DFT results

- TiTa2W5 [I4/mmm], neutral v_Ti defect, vs. pure elements, 32 atoms/cell: HSE06 (remark: doubtful: it includes the strain energy of another functional's geometry) defect formation enthalpy ΔH_f 4.43 eV
- Hg2Zn2S3Te(11-20) surface [P3m1], film thickness 8.1 Å: PBEsol ionization potential (IP) 5.36 eV
- Pd2Pt8Ag [C2/m]: PET-OMat-S (machine-learned potential) ΔE_f -0.01 eV/atom
- Sr2AlBiO6(100) surface [I4/m], film thickness 8.3 Å: r2SCAN+rVV10 specific surface energy 1.49 J/m²
- Ca2La4As3N2 [I4/mmm], neutral La_Ca defect, 33 atoms per supercell: LDA density of states N(E) averaged over approximately E_F ± 0.4 eV 0.252 states/eV per atom
- Ti6Ru5Ir [Immm], Hf_Ti defect (next to 2 Ir and 6 Ru), on 1 of 12 sublattice sites: LDA (remark: doubtful: it includes the strain energy of another functional's geometry) substitution energy E_sub 0.17 eV
- Ca3CoIn3Sn2 [P-62m], Mg_Sn defect, on 1 of 6 sublattice sites: HSE06 substitution energy E_sub 0.92 eV
- UB2O6 [C2/c]: MACE-MPA-0+D3(BJ) (machine-learned potential) volume per atom 13.2 A^3/atom [experiment: volume = 12.85 Å³/atom (diffraction)]